Simulation summary

HSE06 gives a (110) film of HfAuAg (about 8 Å thick, with Cu for the outermost Ag) a density of states N(E) averaged over approximately EF ± 0.2 eV of 0.396 states/eV per atom.
HISS+SOC predicts that the (010) surface of Y3CoTe in P21/m (9.7 Å film) (remark: doubtful: it includes the strain energy of another functional's geometry) has a surface formation energy of 1.06 J m-2.
HSE06 gives the neutral Te vacancy (V(Te)) (site 1 of 6) in triclinic CdHg5Te6 in P1 (supercell size: 24 atoms, reference: pure elements) (remark: doubtful: it includes the strain energy of another functional's geometry) an energy of formation of 1.34 eV.
MS1 gives the (11-20) rhombohedral HgO3Pb surface in R-3 (8.7 Å thin film) a VBM depth below vacuum of 6.47 eV.
PET-OMAD-S (machine-learned potential) predicts that the neutral Mo vacancy (V(Mo)) in tetragonal MoNb2Ru in P4/mmm (supercell size: 32 atoms, reference: pure elements) has an energy of formation of 2.21 eV.
r²SCAN+SOC predicts that Sc6CuAuAl4 in I4/mmm has a density of states N(E) averaged over approximately EF ± 0.4 eV of 0.615 states/eV per atom.
PET-OMat-S (machine-learned potential) predicts that the (1 1 0) tetragonal AlMnV4 surface in P4/mmm (6.3 Å thin film) has a surface formation energy of 2.48 J m-2.
SCAN+rVV10 predicts that trigonal Ag3S6ScY2 in P31m has a calculated energy band gap of 2.19 eV.
PET-OMAD-S+D3(BJ) (machine-learned potential) gives rhombohedral MgSbSe3 in R-3 a volume of 24.0 A^3/atom.
PET-OMAD-S (machine-learned potential) predicts that the (11-20) trigonal BaPd2Sb2Zr surface in P-3m1 (6.8 Å thin film) has a surface formation energy of 0.92 J m-2.
r²SCAN gives neutral Rb on the Sr site (Rb(Sr)) in tetragonal ordered RbSr0.5Ca0.5As in P-4m2 (supercell size: 24 atoms, reference: pure elements) an energy of formation of 2.87 eV.
optB86b-vdW gives the (100) surface of LaNiCuAl2 in P4/nmm (4.2 Å film) an E_vac − EF of 3.07 eV.
r²SCAN gives neutral N at an interstitial site (N(i)) in hexagonal Fe6GaGe in P-6m2 (24 atoms per supercell) a largest atomic shift in the host crystal of 0.137 Å.
r²SCAN+D3(BJ) gives monoclinic F5Pd in C2/c a density of states N(E) averaged over approximately EF ± 0.4 eV of 0.870 states/eV per atom.
HISS predicts that orthorhombic Co2N in Pnnm has a density of states N(E) averaged over approximately EF ± 0.2 eV of 0.427 states/eV per atom.
r²SCAN+rVV10 gives the (010) surface of Lu2Si2O7 in P21/c (10.6 Å film) a surface formation energy of 1.40 J m-2.
MACE-MPA-0 (machine-learned potential) gives orthorhombic CuPSe in Pnma an isotropic shear modulus μ (Hill approximation) of 18.09 GPa, an E_Hill of 48.80 GPa, a Poisson's ratio (Hill) of 0.348, a polycrystalline longitudinal elastic wave velocity vl of 3.994 km/s, an isotropic aggregate VS of 1.926 km/s and a ΘD (elastic) of 238.7 K.
SCAN predicts that a Bi atom occupying a Sr lattice site (Bi(Sr)) (12-fold site) in Ruddlesden–Popper O7Sr3Ti2 (1/6 substitution) (remark: doubtful: the moment doesn't fit the electron count, so bands are partly filled on this k-mesh) has a total magnetic moment per cell of 0.749 μ_B and a largest atomic spin magnetic moment of 0.180 μ_B.
PBEsol predicts that orthorhombic BaGa2Mg5 in Immm has a ΔHf of -0.24 eV atom⁻¹.
MS-B86bl gives Co3AuSb12 in R-3 a density of states N(E) averaged over approximately EF ± 0.4 eV of 0.426 states/eV per atom.
r²SCAN gives orthorhombic Ni2Ta in Fmmm a volume of 12.9 A^3/atom. In the lab, Ni2Ta (I4/mmm) shows a volume of 13.23 Å³/atom (diffraction).
HSE06 predicts that B2 InRh has a density of states N(E) averaged over approximately EF ± 0.4 eV of 0.401 states/eV per atom.
HISS predicts that the (11-20) rhombohedral Cl6NaTl2Y surface in R-3 (15.0 Å thin film) has an electron affinity χ of 2.86 eV.
HSE06 predicts that the (1 1 0) orthorhombic MnN3Zn2 surface in Cmc2_1 (9.4 Å thin film) (remark: not the ground state) has a VBM depth below vacuum of 5.14 eV.